Computed values

Task: estimate the DFT (PBEsol) result for a Sn atom occupying a Tl lattice site (site 2 of 2) in CoTl<sub>2</sub>GeO<sub>6</sub> (space group R3, no. 146) (1 out of 8).
Answer: density of states within about 0.4 eV of the Fermi energy 0.336 states/eV per atom, spin polarization near the Fermi level -85.89 %, net μ<sub>spin</sub> per cell 11.78 Bohr magnetons and maximum local spin moment 2.488 Bohr magnetons

Experimentally, undoped LaHfNO2 (Pnma) has a band gap of 3.35 eV.
Task: estimate the HSE06 hybrid DFT result for a S atom occupying a N lattice site in LaHfNO<sub>2</sub> (space group I2<sub>1</sub>2<sub>1</sub>2<sub>1</sub>, no. 24) (1 out of 6).
Answer: calculated max. energy gap near E<sub>F</sub> 3.287 eV and calculated energy separation between the highest filled and lowest empty states 0.000 eV

Task: estimate the DFT (PBEsol) result for Mg<sub>3</sub>Zn<sub>5</sub>O<sub>8</sub> (space group Pm, no. 6).
Answer: D<sub>calc</sub> 4.621 g/cm3, average nearest-neighbour interatomic distance 1.970 Å, a-axis lattice constant 5.573 Å, lattice parameter b 3.252 Å, cell length c 10.62 Å and conventional unit-cell parameter β 99.56 °

Q: What does r2SCAN meta-GGA give for the (10-10) surface plane of CoPt<sub>5</sub> (space group P-62m, no. 189) (8.2 Å slab)?
A: The maximum local spin moment is 2.331 Bohr magnetons.